{"compound": "tetragonal Co2 Cu1 Ni1", "space_group": "No. 119", "method": "DFT-LDA", "elastic stiffness constant C12 [GPa]": 200.8, "elastic stiffness constant C13 [GPa]": 206.8, "elastic stiffness constant C33 [GPa]": 325.1, "elastic stiffness constant C44 [GPa]": 151.5, "maximum site-projected spin moment [μ_B]": 1.577, "E_MAE (easy axis > 0) [meV/atom]": -0.013}
{"compound": "tetragonal Fe1 V2", "space_group": "No. 139", "method": "DFT (PBEsol)", "elastic stiffness constant C12 [GPa]": 209.3, "elastic stiffness constant C13 [GPa]": 147.0, "elastic stiffness constant C33 [GPa]": 386.6, "elastic stiffness constant C44 [GPa]": 88.57, "maximum site-projected spin moment [μ_B]": 0.377, "Poisson's ratio (Voigt–Reuss–Hill average)": 0.335}
{"compound": "tetragonal Fe5 Sc4 Zr1", "space_group": "No. 123", "method": "DFT (PBEsol)", "elastic stiffness constant C12 [GPa]": 82.56, "elastic stiffness constant C13 [GPa]": 80.81, "elastic stiffness constant C33 [GPa]": 209.3, "elastic stiffness constant C44 [GPa]": 45.90, "Poisson's ratio (Voigt–Reuss–Hill average)": 0.313, "polycrystalline longitudinal sound velocity [km s⁻¹]": 5.662}
{"compound": "cubic Mn1 Rh1 Te1", "space_group": "No. 216", "method": "SOGGA", "elastic stiffness constant C12 [GPa]": 120.1, "elastic stiffness constant C44 [GPa]": 35.50, "maximum site-projected spin moment [μ_B]": 3.716, "Poisson's ratio (Voigt–Reuss–Hill average)": 0.399, "polycrystalline longitudinal sound velocity [km s⁻¹]": 4.487, "polycrystalline shear wave velocity [km s⁻¹]": 1.841}
{"compound": "tetragonal Co2 Fe1 Ga1", "space_group": "No. 123", "method": "DFT-LDA", "elastic stiffness constant C12 [GPa]": 112.4, "elastic stiffness constant C13 [GPa]": 207.6, "elastic stiffness constant C33 [GPa]": 252.9, "elastic stiffness constant C44 [GPa]": 152.1, "maximum site-projected spin moment [μ_B]": 2.647, "m_L (most magnetic element) [μ_B]": 0.058}
{"compound": "tetragonal Ga2 Mn1", "space_group": "No. 139", "method": "DFT (PBEsol)", "elastic stiffness constant C12 [GPa]": 166.3, "elastic stiffness constant C13 [GPa]": 109.6, "elastic stiffness constant C33 [GPa]": 194.4, "elastic stiffness constant C44 [GPa]": 115.9, "maximum site-projected spin moment [μ_B]": 1.017, "Poisson's ratio (Voigt–Reuss–Hill average)": 0.357}
{"compound": "tetragonal Fe2 Mn1 Ni1", "space_group": "No. 123", "method": "DFT (PBEsol)", "remark": "doubtful", "elastic stiffness constant C12 [GPa]": 21.93, "elastic stiffness constant C13 [GPa]": 151.5, "elastic stiffness constant C33 [GPa]": 323.5, "elastic stiffness constant C44 [GPa]": 171.6, "maximum site-projected spin moment [μ_B]": 1.823, "Poisson's ratio (Voigt–Reuss–Hill average)": 0.248}
{"compound": "CsCl-type plutonium monosulfide", "method": "vdW-DF2", "elastic stiffness constant C12 [GPa]": 40.68, "elastic stiffness constant C44 [GPa]": 22.62, "maximum site-projected spin moment [μ_B]": 5.676, "Poisson's ratio (Voigt–Reuss–Hill average)": 0.315, "polycrystalline longitudinal sound velocity [km s⁻¹]": 3.297, "polycrystalline shear wave velocity [km s⁻¹]": 1.715}
{"compound": "tetragonal Al1 Fe1 Ge1", "space_group": "No. 107", "method": "r2SCAN meta-GGA", "elastic stiffness constant C12 [GPa]": 125.4, "elastic stiffness constant C13 [GPa]": 106.5, "elastic stiffness constant C33 [GPa]": 267.2, "elastic stiffness constant C44 [GPa]": 129.1, "maximum site-projected spin moment [μ_B]": 1.296, "Poisson's ratio (Voigt–Reuss–Hill average)": 0.255}
{"compound": "cubic Fe1 Ga1", "space_group": "No. 221", "method": "DFT (PBEsol)", "elastic stiffness constant C12 [GPa]": 166.9, "elastic stiffness constant C44 [GPa]": 137.6, "maximum site-projected spin moment [μ_B]": 0.718, "Poisson's ratio (Voigt–Reuss–Hill average)": 0.301, "polycrystalline longitudinal sound velocity [km s⁻¹]": 5.996, "polycrystalline shear wave velocity [km s⁻¹]": 3.198}
{"compound": "hexagonal Co3 Mn1", "space_group": "No. 187", "method": "DFT (PBEsol)", "remark": "doubtful", "elastic stiffness constant C12 [GPa]": 180.6, "elastic stiffness constant C13 [GPa]": 114.7, "elastic stiffness constant C33 [GPa]": 479.8, "elastic stiffness constant C44 [GPa]": 124.9, "maximum site-projected spin moment [μ_B]": 1.404, "E_MAE (easy axis > 0) [meV/atom]": 0.028, "measured": "Co0.75Mn0.25 (alloy, Fm-3m): ordered moment 0.6 μB (for Co, average moment)"}
{"compound": "cubic Ga1 Mn2 Nb1", "space_group": "No. 225", "system": "using the MoMn₂Ga cell parameters", "method": "DFT (PBEsol)", "elastic stiffness constant C12 [GPa]": 211.1, "elastic stiffness constant C44 [GPa]": 146.5, "maximum site-projected spin moment [μ_B]": 1.131, "Poisson's ratio (Voigt–Reuss–Hill average)": 0.311, "polycrystalline longitudinal sound velocity [km s⁻¹]": 6.737, "polycrystalline shear wave velocity [km s⁻¹]": 3.530}